DFT results

1. HgInGaSe4 in I-4: HSE06+D3 theoretical E<sub>g</sub>^dir 1.72 eV, density 6.44 g/cm3, decomposition energy ΔE<sub>d</sub> (compound minus competing phases) -5 meV atom⁻¹
2. Ti<sub>3</sub>La<sub>2</sub>Li<sub>2</sub>O<sub>10</sub> in I4/mmm: r2SCAN+rVV10 atomic volume 11 Å³/atom
3. PtNi<sub>4</sub>Th in Cmmm: DFT-r2SCAN density 12.53 g/cm3, decomposition energy ΔE<sub>d</sub> (compound minus competing phases) -29 meV atom⁻¹, atomization energy per atom 5.59 eV/atom, DOS at the Fermi level 0.73 per eV per atom
4. Ca<sub>2</sub>C in Fm-3m: DFT-HSE06 theoretical energy band gap 0.8 eV
5. GaPt<sub>3</sub> in P6<sub>3</sub>/mmc: DFT-r2SCAN enthalpy of formation -0.4 eV/atom; vs measured: GaPt3 (Pm-3m): formation enthalpy = -165 kJ/mol (powder, direct synthesis calorimetry at 1373 K)
6. Fe<sub>7</sub>W<sub>6</sub> mu phase: DFT-r2SCAN density 14.41 g/cm3, decomposition energy ΔE<sub>d</sub> (compound minus competing phases) 129 meV atom⁻¹, atomization energy per atom 6.06 eV/atom, DOS at the Fermi level 0.90 per eV per atom
7. CrCuF<sub>6</sub> in P2<sub>1</sub>/m: r2SCAN+U density 4.16 g/cm3, decomposition energy ΔE<sub>d</sub> (compound minus competing phases) 13 meV atom⁻¹
8. Tl4HgTeSe2 in Ibam: r2SCAN+rVV10 enthalpy of formation -0.4 eV/atom
9. Ag3Cu2Au3S4 in R-3m: DFT-r2SCAN enthalpy of formation -0.2 eV/atom
10. CN<sub>2</sub>S<sub>2</sub>Cl in P2<sub>1</sub>/c: r2SCAN+D4 theoretical energy band gap 1.7 eV
11. FeCsO<sub>2</sub> in I-42d, transition: Néel: r2SCAN fit to orders, mean field mean-field Néel temperature T_N from energy mapping 1935 K
12. Zr3Co in Cmcm: DFT-r2SCAN maximum on-site magnetic moment 0.86 μ_B, net magnetization 0.00 T, absolute spin polarisation at the Fermi level 0.0 %, energy of the lowest non-ferromagnetic order relative to the ferromagnetic state -15 meV per magnetic atom
13. NiOsSe4 in P21/c: PBEsol+DMFT at 600 K with a fixed double counting, paramagnetic paramagnetic DMFT band gap 0.0 eV, mass renormalisation factor within DMFT 1.8, Sommerfeld coefficient γ per formula unit from DMFT 13.4 mJ/(mol K²), largest DMFT instantaneous on-site magnetic moment (z component) 1.07 μ_B, largest screened local moment along one axis from paramagnetic DMFT 0.5 μ_B
14. GePH2 in C2: DFT-r2SCAN net magnetization 0.0 μB/atom
15. KF<sub>2</sub> in I4/mmm: DFT-r2SCAN atomic volume 17 Å³/atom
16. ReCo in Pmma: DFT-PBE elastic shear modulus 161 GPa, Young's modulus (Y) 414 GPa
17. Ir<sub>2</sub>Lu in I4/mmm: DFT-PBE net magnetization 0.2 μB/atom
18. MnRbO<sub>2</sub> in C2/m: r2SCAN+U+rVV10 enthalpy of formation -1.9 eV/atom
19. B1 scandium nitride, start: HSE06: G0W0 from HSE06 minimum direct energy gap E<sub>g</sub> from HSE06-based G₀W₀ 2.45 eV, smallest vertical gap relative to the band gap E<sub>g</sub>, both from HSE06-based G₀W₀ 1.07 eV; vs measured: smallest direct gap = 2.1 eV (rock-salt)
20. lithium thiocyanate in Pnma: DFT-PBE enthalpy of formation -0.3 eV/atom
21. Ir<sub>4</sub>ScCaB<sub>4</sub> in F222: DFT-r2SCAN net magnetization 0.0 μB/atom
22. Li<sub>2</sub>K<sub>2</sub>GeO<sub>4</sub> in P-1: DFT-r2SCAN enthalpy of formation -2.0 eV/atom
23. NiBa<sub>3</sub>Ge<sub>5</sub> in R32: DFT-r2SCAN net magnetization 0.0 μB/atom
24. Pt<sub>2</sub>PdLi<sub>4</sub>O<sub>8</sub> in C2/m: G0W0 with spin-orbit coupling theoretical energy band gap 2.1 eV